Simulation summary

Crystal & Symmetry & Case & Functional & Remark & Result & measured \\
\hline
orthorhombic niobium oxide (Nb$_{2}$O$_{5}$) & Pmmn & +1% uniaxial strain along [001] & PBEsol & - & atomic volume 14.0 Å^3/atom & unstrained Nb2O5 (C2/c): volume 11.91 Å³/atom (diffraction) \\
trigonal hafnium zirconium nitride (HfZr$_{2}$N$_{3}$) & P$\bar{3}$m1 & - & PET-OMat-S (machine-learned potential) & without LO-TO splitting & highest Γ-point phonon frequency 625 cm⁻¹ & - \\
rhombohedral ordered RuGe$_{0.75}$Si$_{0.25}$ & R3 & - & PBEsol & - & unit cell dimension a 6.811 Å; unit-cell parameter c 8.244 Å; D$_{calc}$ 9.780 g/cm³; mean nearest-neighbor separation 2.427 Å & - \\
monoclinic intermetallic Au$_{3}$CuSn$_{4}$ & P2/m & - & r2SCAN & - & atomic volume 22.0 Å^3/atom & - \\
ordered AlSe$_{0.5}$S$_{0.5}$ & - & sheet, +1% biaxial strain in its plane & PBE & - & electron band mass 0.51 mₑ & - \\
orthorhombic ruthenium niobium nitride (RuNbN$_{2}$) & Pmm2 & - & revPBE & - & electronic DOS in a window of about ±0.2 eV centered on the Fermi energy 0.499 states/eV per atom; average Fermi velocity 3.484 10⁵ m/s & - \\
monoclinic tantalum vanadium niobium oxide (TaVNb$_{2}$O$_{10}$) & Cm & - & HSE06 & doubtful: the cells may differ in a second way, such as a distortion that only some of them made, so their differences needn't come from the stated change & calculated minimum direct energy gap 2.493 eV & - \\
rhombohedral intermetallic RuCo$_{3}$ & R$\bar{3}$m & -3% biaxial strain in the (0001) plane, other dimensions held & PBEsol & - & net magnetization 0.95 μB/atom & - \\
monoclinic strontium iron oxide (Sr$_{2}$Fe$_{3}$O$_{5}$) & P2/m & - & r2SCAN & - & highest spin moment of any atom 3.570 μ_B & - \\
rhombohedral indium gallium aluminum antimonide (In$_{3}$Ga$_{3}$AlSb$_{7}$) & R3m & -1% uniaxial strain along [0001] & PBE & - & average transverse strain 0.224 % & - \\
monoclinic ordered In$_{0.4}$Ga$_{0.2}$Al$_{0.4}$P & Cm & -3% biaxial strain in the (001) plane & GFN1-xTB (tight binding) & - & strain energy 15.24 meV/atom; average in-plane stress (tensile positive) -3.585 GPa & - \\
tetragonal intermetallic FePd$_{3}$Cu$_{3}$Al & P$\bar{4}$m2 & - & PBEsol & - & electronic DOS in a window of about ±0.2 eV centered on the Fermi energy 0.600 states/eV per atom; spin polarization near the Fermi level -60.37 %; highest spin moment of any atom 3.024 μ_B & - \\
rhombohedral intermetallic Mn$_{2}$Ni$_{4}$CdGa & R$\bar{3}$m & on the lattice of Mn2Ni4InGa & PBEsol & - & electronic DOS in a window of about ±0.2 eV centered on the Fermi energy 0.737 states/eV per atom; spin polarization near the Fermi level -37.11 %; highest spin moment of any atom 3.387 μ_B & - \\
monoclinic In$_{3}$NP$_{2}$ & Pm & - & r2SCAN & - & unit cell dimension a 6.854 Å; unit-cell edge length b 3.959 Å; unit-cell parameter c 9.676 Å; D$_{calc}$ 5.318 g/cm³; mean nearest-neighbor separation 2.328 Å; lattice angle β of the conventional cell 90.79 deg & - \\
La4MgOS6 & P63mc & +1% uniaxial strain along [0001] & PBE & - & unit cell dimension a 9.528 Å; unit-cell parameter c 6.910 Å; D$_{calc}$ 4.819 g/cm³; mean nearest-neighbor separation 2.563 Å; minimum first-shell distance around S 2.573 Å; distance from S to its farthest first-shell neighbor 3.013 Å & - \\
orthorhombic copper tantalum sulfide (CuTaS$_{3}$) & Pnma & +0.5% biaxial strain in the (001) plane & HSE06 & - & calculated bandgap 1.09 eV & CuTaS3 (Pnma): optical gap 1.0 eV (roughly, at an unstated temperature, by diffuse reflectance, on a powder) \\